1. ScTa3Zr2 (P-62m): SevenNet-l3i5 (machine-learned potential) volume 20.8 Å³ per atom
2. TiPtCuIn (F-43m): PET-OMat-S (machine-learned potential) volume 16.2 Å³ per atom
3. wurtzite-derived Zn2PN3, [100] axis strained uniaxially by -2%: PET-OMat-S (machine-learned potential) volume 10.7 Å³ per atom
4. ordered CsLaS0.5Se1.5 (P3m1), under biaxial strain of +1.5% in the (0001) plane: DFT-r2SCAN volume 36.2 Å³ per atom
5. In2C3N6 (C2/m): DFT-HSE06 volume 11.7 Å³ per atom
6. CsLiPtF6 (P312): SOGGA volume 17.6 Å³ per atom
7. Zr2GaSb3 (P-4m2): optB88-vdW volume 23.0 Å³ per atom
8. InGaTe2 (I4/mcm), -1% uniaxial strain along [100]: DFT-HSE06 volume 30.5 Å³ per atom
9. Lu6TaO12 (R-3): MACE-MPA-0 (machine-learned potential) volume 12.9 Å³ per atom
10. LaAgO2 (P6_3/mmc): PBEsol+U volume 19.2 Å³ per atom
11. BaSe3 (barium triselenide) (P4/mbm): DFT-r2SCAN volume 27.3 Å³ per atom [measured: BaSe3 (P-421m): volume = 28.15 Å³/atom (diffraction)]
12. Al3Ga2PAs4 (Imm2), at 2 GPa: PBEsol+D3 volume 21.8 Å³ per atom
13. MgTe (magnesium telluride) (P4_2/mnm), pressure: 4 GPa: DFT-r2SCAN volume 24.5 Å³ per atom [measured: MgTe (P63mc) at ambient pressure: volume = 32.42 Å³/atom (diffraction)]
14. ordered CaPd2Si0.5Ge0.5Bi (Amm2): DFT-r2SCAN volume 21.5 Å³ per atom
15. IBrCl2 (P-1), at 4 GPa: MACE-MPA-0+D3(BJ) (machine-learned potential) volume 26.5 Å³ per atom
16. TiNb3S8 (R3m): r2SCAN+D3(BJ) volume 19.5 Å³ per atom
17. Ga3Al2N4P (R3m): SevenNet-l3i5 (machine-learned potential) volume 12.5 Å³ per atom
18. MgY2ScC (P4/mmm): r2SCAN+SOC volume 23.0 Å³ per atom
19. CdSc3N (Pm-3m): DFT-r2SCAN volume 17.7 Å³ per atom
20. BaCaMgTe3 (Cmcm), under biaxial strain of +3% in the (100) plane: PET-OMat-S (machine-learned potential) volume 37.0 Å³ per atom
21. ordered Ge0.75Si0.25 (Pmma), under biaxial strain of +3% in the (010) plane: rSCAN volume 23.2 Å³ per atom
22. ordered Sr1.75Ca0.25As (C2/m): r2SCAN+D4 volume 31.9 Å³ per atom
23. 2H-gallium(II) sulfide, [11-20] axis strained uniaxially by +3%: HSE06+D3 volume 22.3 Å³ per atom [measured: unstrained GaS (P63/mmc): volume = 21.57 Å³/atom (diffraction)]
24. rhombohedral aluminum carbide (R-3m), [1-100] axis strained uniaxially by -3%: CHGNet 0.3.0 (machine-learned potential) volume 11.5 Å³ per atom [measured: unstrained Al4C3 (R-3m): volume = 11.42 Å³/atom (diffraction)]